DFT results

## Y3Pt2Au3 (P-62m)
DFT-HSE06 results
remark: doubtful: it includes the strain energy of another functional's geometry
E_form: -1.1 eV atom⁻¹

## USSe (Pnma, No. 62)
DFT-HSE06 results
magnetization M: 0.7 μ_B/atom
experiment: net moment = 0.363 μB/atom (at 2 K, by SQUID magnetometry, on a single crystal)

## B2NSb, sheet, +1.5% biaxial strain in its plane
PET-MAD-S 1.6 (machine-learned potential) results
strain-induced change in total energy: 4.599 meV atom⁻¹
mean normal membrane stress (tension positive): 1.471 N/m

## PdAu2Zn2 (R-3m)
DFT-r2SCAN results
a-axis length: 4.321 angstrom
unit cell dimension c: 14.39 angstrom
ρ: 13.52 g cm⁻³
average nearest-neighbor distance: 2.630 angstrom

## GaAu2Mn (Pmmm, No. 47)
MACE-MPA-0 (machine-learned potential) results
remark: doubtful: it relaxed to a cell whose proportions differ from the given one's by over 8%
atomic volume: 17 A^3/atom

## AgCuPd2La2Ca2 (Cm, No. 8), 1.5 GPa
HSE12s+SOC results
DOS near EF (about ±0.2 eV): 0.572 states/eV per atom

## Nb2WSi3C6 (P3m1), +2.25% shear strain between [11-20] and [0001]
MACE-MPA-0 (machine-learned potential) results
strain-induced change in total energy: -0.054 meV atom⁻¹
shearing stress: 0.259 GPa

## Pd6YSb (P4/mmm, No. 123), uniaxial strain ∥ [001]: +1.2%
PET-MAD-S 1.6 (machine-learned potential) results
strain-induced change in total energy: 0.920 meV atom⁻¹
applied uniaxial stress (σ > 0 for tension): 1.460 GPa

## Ir2NiCu2Al5 (Cm), -1.5% biaxial strain in the (010) plane
DFT-r2SCAN results
maximum first-shell Cu–neighbour separation r_max: 2.797 angstrom
out-of-plane strain ε⊥ for the (010) orientation: 0.794 %

## Cd2MgTe3 (C222, No. 21), 13% unlike-species pairs, C222 ordering
DFT-PBEsol results
energy difference ΔE with respect to the C2 ordered configuration: -1.299 meV atom⁻¹

## TaTiVSnS8 (P2/m)
r²SCAN+D3(BJ) results
a-axis length: 6.061 angstrom
cell length b: 3.460 angstrom
unit cell dimension c: 11.58 angstrom
ρ: 4.480 g cm⁻³
average nearest-neighbor distance: 2.445 angstrom
conventional-cell β: 90.39 °

## CuAg4Cl5 (R3m, No. 160)
DFT-PBEsol results
remark: doubtful: the gap is so narrow that the bands may be inverted
effective mass of electrons: 0.22 m₀